Calculated properties

zirconium sulfide ZrS2, sheet, bilayer, 180° twist, S on top of Zr
functional: PET-MAD-S 1.6+D3(BJ) (machine-learned potential)
interlayer binding energy Eb of the two sheets: 0.324 J/m^2

InTe, sheet
functional: r²SCAN
remark: doubtful: it includes the strain energy of another functional's geometry
E_f: -0.46 eV/atom

SrTiO3 in P4mm
functional: PBEsol
cell volume per atom: 11.9 Å^3/atom
experimental value: SrTiO3 (Pm-3m): volume 11.91 Å³/atom (diffraction)

tetragonal Ca4AsPO in P4/mmm, 2/2 SL
functional: PW91
electron effective mass: 0.27 mₑ

Cd2TeSe in C2/m
functional: PET-OMat-S (machine-learned potential)
E_f: -0.38 eV/atom

cubic Pt in Fm-3m
functional: rSCAN
intraband plasma frequency ωp (isotropic average): 8.766 eV
orientationally averaged ρλ figure of merit: 3.623 10⁻¹⁶ Ω m²
experimental value: plasma energy 5.15 eV (Drude fit by eye to infrared optical constants)

Mo2S2TeSe in R3m, 2 + 2 superlattice
functional: PBE+D3(BJ)
E_f: -0.71 eV/atom

trigonal Sb2TaNbC4 in P3m1, 1/1 SL
functional: r2SCAN+D3(BJ)
E_f: 0.60 eV/atom

bismuth telluride Bi2Te3, sheet, 2L, parallel, top-layer Te over bottom-layer Bi
functional: LDA
interlayer binding energy Eb of the two sheets: 0.220 J/m^2

monoclinic Pb2Sn2S2TeSe in Pc, 2/2 SL
functional: PBEsol
cell volume per atom: 27.1 Å^3/atom

tetragonal AlInMnNi intermetallic in P4/mmm, 4/4 SL
functional: PBE
cell volume per atom: 14.6 Å^3/atom

trigonal Co2Zn2O2TeSe in P3m1, 2/2 SL
functional: PBEsol
total magnetic moment per atom: 0.66 μB/atom

InGaAl2P4 in P-4m2, 2 + 2 superlattice
functional: GFN1-xTB (tight binding)
cell volume per atom: 22.7 Å^3/atom

SnS2, sheet, two layers, parallel, S over S
functional: HSE06+D3(BJ)
calculated direct band gap: 2.620 eV

orthorhombic In2GaP2As in Imm2
functional: PBE
unit-cell parameter a: 4.164 angstrom
b: 12.44 angstrom
c lattice constant: 5.895 angstrom
ρ_calc: 4.743 g/cm^3
mean NN distance: 2.471 angstrom
average distance between In and its 4 nearest neighbours: 2.599 angstrom

CaC2-type BaO2
functional: PBE
E_f: -1.88 eV/atom
experimental value: formation enthalpy -151.89 kcal/mol (298 K)

trigonal niobium titanium nitride NbTiN2 in P-3m1
functional: PBEsol
DOS near EF (about ±0.4 eV): 0.600 states/eV per atom

MoWO6 in Fm-3m, 1 + 1 superlattice
functional: revPBE
E_f: -1.96 eV/atom

Cr2S2Se, sheet, 2L, parallel, top-layer S over bottom-layer Cr
functional: LDA
DOS near EF (about ±0.2 eV): 0.810 states/eV per atom
electron spin polarization in an energy window around EF: 18.36 %
largest on-site spin moment: 1.921 Bohr magnetons

orthorhombic tungsten vanadium oxide WVO4 in Pnc2
functional: r²SCAN
DOS near EF (about ±0.4 eV): 0.366 states/eV per atom
electron spin polarization in an energy window around EF: 74.82 %
largest on-site spin moment: 2.088 Bohr magnetons

ZrAsBr, sheet
functional: HSE06@PBE
remark: doubtful
CBM depth below vacuum: 3.17 eV

SbGaSe2S, sheet
functional: LDA
remark: doubtful
ionization potential (IP): 5.48 eV

Pd2SiGe in Pmc21, 3 + 3 superlattice
functional: LAK
calculated E_gap: 0.00 eV

tetragonal Ni4Co intermetallic in I4/m
functional: SevenNet-l3i5 (machine-learned potential)
C44: 139.3 GPa
maximum phonon frequency at Γ (simulation cell): 284.1 1/cm
Voigt-Reuss-Hill Poisson ratio ν_VRH: 0.309
longitudinal wave velocity of the polycrystalline aggregate: 6.240 km s⁻¹
polycrystalline transverse sound velocity: 3.279 km s⁻¹
ΘD (elastic): 493.5 K